Calculated properties

Crystal, Space group, Case, experiment, Theory, Remark, Highest zone-center phonon [cm-1]
MgSnO₂, I4mm, +1% biaxial strain parallel to (100), -, HSE06+D3, without LO-TO splitting, 595
AgCuCdGeSe₄, I4̄, -, -, DFT (r2SCAN), without LO-TO splitting, 261
PdSeO4, C2/c, -, -, DFT (PBEsol), without LO-TO splitting, 794
Ga6As5Sb, Pmm2, -, -, DFT (PBEsol), without LO-TO splitting, 264
RbYS2, P63/mmc, -, -, DFT (r2SCAN), without LO-TO splitting, 313
Cu₂CdSnSeTe₃, Cm, under uniaxial strain of +3% in the [010] direction, -, DFT (PBEsol), without LO-TO splitting, 200
monoclinic wolframite-type copper(II) tungstate, -, +2% biaxial strain parallel to (010), "unstrained CuWO4 (P-1): highest zone-centre phonon = 906 cm⁻¹ (single crystal, Raman scattering)", DFT (r2SCAN), not the ground state; without LO-TO splitting, 913
InSnSb, P3m1, under uniaxial strain of +1.5% in the [0001] direction, -, hybrid DFT (HSE06), without LO-TO splitting, 127